{"compound": "PdCu3", "space_group": "Pmm2, no. 25", "method": "r2SCAN", "volume per atom [Å³/atom]": 12.5, "experiment": "PdCu3 (P4/mmm): volume 12.50 Å³/atom (diffraction)"}
{"compound": "CaAlSnH", "space_group": "P3m1", "method": "HSE06", "volume per atom [Å³/atom]": 20.6}
{"compound": "Ni5Tl", "space_group": "Cmmm, no. 65", "method": "PBEsol", "volume per atom [Å³/atom]": 12.1}
{"compound": "OsSi2", "space_group": "Fm-3m, no. 225", "method": "SCAN", "volume per atom [Å³/atom]": 15.0}
{"compound": "Rh3CuAl2", "space_group": "P4/mmm, no. 123", "method": "r2SCAN", "volume per atom [Å³/atom]": 13.0}
{"compound": "YVOSe2", "space_group": "C2/m, no. 12", "system": "at 2.5 GPa", "method": "PBEsol", "volume per atom [Å³/atom]": 16.8}
{"compound": "Cs2SnI3Br", "space_group": "I4mm, no. 107", "method": "AM05", "volume per atom [Å³/atom]": 51.7}
{"compound": "LaSBr", "space_group": "P4/nmm, no. 129", "method": "rVV10", "volume per atom [Å³/atom]": 29.8}
{"compound": "Cd3Zn3S2Te4", "space_group": "Cm, no. 8", "system": "+0.5% biaxial strain in the (001) plane", "method": "r2SCAN", "volume per atom [Å³/atom]": 28.7}
{"compound": "CoTe5", "space_group": "P2/m, no. 10", "method": "BEEF-vdW", "remark": "doubtful", "volume per atom [Å³/atom]": 30.6}
{"compound": "MgCd2Zn3S6", "space_group": "Cm, no. 8", "method": "PBEsol", "volume per atom [Å³/atom]": 21.5}
{"compound": "GaAlBNAs2", "space_group": "Cm", "method": "N12", "volume per atom [Å³/atom]": 15.5}